orthorhombic Ga₂Al₂As₃Bi (Fmm2, #42) by GFN1-xTB (tight binding) -> shear modulus (Hill average) 21.63 GPa, Young's modulus (Hill average) 56.72 GPa, Poisson's ratio (Hill average) 0.311, longitudinal speed of sound in a polycrystal 3.980 km/s, transverse speed of sound in a polycrystal 2.084 km/s, elastic Debye temperature 233.8 K
tetragonal KNaZnTe₂ (I4̄m2, #119) by vdW-DF3-opt1 -> energy of formation -0.7 eV per atom
KIBr2 (R-3m) by TASK -> mean electron mass 1.15 electron masses
orthorhombic TiO₂ (Pna2₁, #33) by AM05 -> volume 24 Å³ per atom [observed: TiO2 (P42/mnm): volume 10.41 Å³/atom (diffraction)]